With r²SCAN, we obtain for rhombohedral TlBO2 (thallium(I) metaborate) (R3) a density of 6.06 g/cm³ and a cohesive energy of 5.43 eV/atom.
With PBE, we obtain for hexagonal Y3Sc3FePd2 (P-62m) an energy of formation of -0.45 eV/atom.
Calculations on CuMnF4 (P21/c) with r²SCAN yield a largest atomic moment of 4.15 μB and a magnetisation of 0.70 T.
With PBE, we obtain for cubic Cs3RbTe (Pm-3m) (no spin) a density of 2.35 g/cm³, a cohesive energy of 1.61 eV/atom and a states at Fermi level of 0.23 per eV per atom.
Calculations on Ta2CoC MAX phase (no spin) with r²SCAN yield a bulk modulus of 250 GPa.
With PBE, we obtain for Zr2InN MAX phase a density of 7.33 g/cm³, an energy above competing phases of -55 meV/atom, a cohesive energy of 6.09 eV/atom and a states at Fermi level of 0.42 per eV per atom. Measurements on it find a density of 7.53 g/cm³ (theoretical density from lattice parameters).
Calculations on Sn2P2S6 (Cmc21) with r2SCAN+rVV10 yield a volume of 25.5 Å³/atom. Experiment gives Sn2P2S6 (P21/c) a volume of 22.66 Å³/atom (diffraction).
Calculations on Rb3LaBr6 (R-3c) with r²SCAN yield an energy of formation of -2.13 eV/atom.
With LDA, we obtain for orthorhombic Ca3Al2Ge3 (Cmcm) an energy of formation of -0.59 eV/atom.
With r²SCAN, we obtain for hexagonal Sc2Mn3Ir (P6_3/mmc) (remark: the magnetic order is undecided) a largest atomic moment of 3.37 μB, a magnetisation of 0.00 T, a size of the spin polarisation at Fermi level of 0.0 % and a lead of parallel spins over the best other order of -195 meV per magnetic atom.
Calculations on tetragonal CrThN3 (P4mm) with r²SCAN yield a largest atomic moment of 0.79 μB, a magnetisation of 0.00 T and a lead of parallel spins over the best other order of -63 meV per magnetic atom.
With HSEsol, we obtain for trigonal CsAu3Se2 (P-3m1) a calculated band gap of 2.52 eV.
With r2SCAN+rVV10, we obtain for Y2ICl5 (Amm2) a volume of 33.4 Å³/atom.
Calculations on triclinic Rb3AlC8Cl6 (P1) with r2SCAN+rVV10 yield a volume of 21.9 Å³/atom.
With PBE, we obtain for cubic Mg4Rh7As6 (Im-3m) a net moment of 0.00 μB/atom.
Calculations on Ac2Ni2O5 (P4/mmm) with r2SCAN+U yield a largest atomic moment of 1.53 μB, a magnetisation of 0.00 T and a lead of parallel spins over the best other order of -131 meV per magnetic atom.